{"compound": "HgZnS2", "space_group": "P3m1", "system": "-3.6% biaxial strain in the (0001) plane", "method": "PET-OMat-S+D3(BJ) (machine-learned potential)", "remark": "without LO-TO splitting", "maximum zone-center phonon frequency (no LO-TO splitting) [cm^-1]": 358}
{"compound": "Nb₄TaN₅", "space_group": "Amm2, no. 38", "system": "+2.4% biaxial strain in the (010) plane, other dimensions held", "method": "DFT-PBEsol", "average nearest-neighbor distance ⟨dNN⟩ [Å]": 2.246, "minimum first-shell distance around Ta [Å]": 2.241, "first-shell Ta bond distance (max.) [Å]": 2.247}
{"compound": "Zr₂HfO₆", "space_group": "Immm, no. 71", "method": "SevenNet-l3i5 (machine-learned potential)", "formation energy from the elements [eV/atom]": -3.3}
{"compound": "Rb₃CsH₂Br₂", "space_group": "I4/mmm, no. 139", "method": "DFT (LDA)", "mean atomic volume [A^3/atom]": 35}
{"compound": "TiMoSe2", "space_group": "P-3m1", "method": "PW91", "computed band gap Eg [eV]": 0.0}
{"compound": "GdTeF", "space_group": "Pnma, no. 62", "method": "PBE+U", "formation energy from the elements [eV/atom]": -2.9}
{"compound": "Sn₃TiS₆Se₂", "space_group": "Cm, no. 8", "system": "-1.2% biaxial strain in the (001) plane", "method": "DFT-PBEsol", "lattice parameter along the a axis [Å]": 12.22, "length of lattice vector b [Å]": 7.419, "unit-cell parameter c [Å]": 7.184, "mass per unit volume [g/cm3]": 4.594, "average nearest-neighbor distance ⟨dNN⟩ [Å]": 2.502, "minimum first-shell distance around S [Å]": 2.363}
{"compound": "AlInSb₂", "space_group": "P3m1, no. 156", "method": "DFT-r2SCAN", "CBM effective mass [m0]": 0.05}
{"compound": "PtSb₂", "space_group": "Pa3̄, no. 205", "system": "on the lattice of AuSb2", "method": "DFT-PBE", "remark": "without LO-TO splitting", "maximum zone-center phonon frequency (no LO-TO splitting) [cm^-1]": 159, "measured": "unstrained PtSb2 (Pa-3): highest zone-centre phonon 202 cm⁻¹ (single crystal, 295 K, far-infrared reflectivity)"}
{"compound": "YbCs₃F₆", "space_group": "Fm3̄m, no. 225", "method": "SevenNet-0 (machine-learned potential)", "mean atomic volume [A^3/atom]": 24}
{"compound": "Cu₂NiCo", "space_group": "Pmm2, no. 25", "system": "+0.5% uniaxial strain along [001]", "method": "DFT-PBE", "net magnetization [μ_B/atom]": 0.5}
{"compound": "MoTe₂", "system": "2D form, +1.6% uniaxial strain in its plane, at right angles to a shortest lattice vector, other dimensions held", "method": "HSE06@PBE", "VBM depth below vacuum [eV]": 5.0}
{"compound": "PtMoS₄", "space_group": "P2/m, no. 10", "method": "DFT (LDA)", "mean atomic volume [A^3/atom]": 17}
{"compound": "orthorhombic PtSi", "method": "PET-OMat-S (machine-learned potential)", "mean atomic volume [A^3/atom]": 15, "measured": "volume 14.79 Å³/atom (diffraction)"}
{"compound": "RuSrO₃", "space_group": "Cmcm, no. 63", "method": "DFT-PBEsol", "N(E) within ~0.2 eV of EF [states/eV per atom]": 0.624, "structural energy difference relative to the I4/mcm form [meV atom⁻¹]": 27.32}
{"compound": "MoPt2-type Ni₂V", "method": "DFT-PBE", "lattice parameter along the a axis [Å]": 2.532, "length of lattice vector b [Å]": 3.565, "unit-cell parameter c [Å]": 7.613, "mass per unit volume [g/cm3]": 8.137, "average nearest-neighbor distance ⟨dNN⟩ [Å]": 2.524, "measured": "a = 2.559, b = 3.549, c = 7.641 Å (diffraction, on the paper's own axes)"}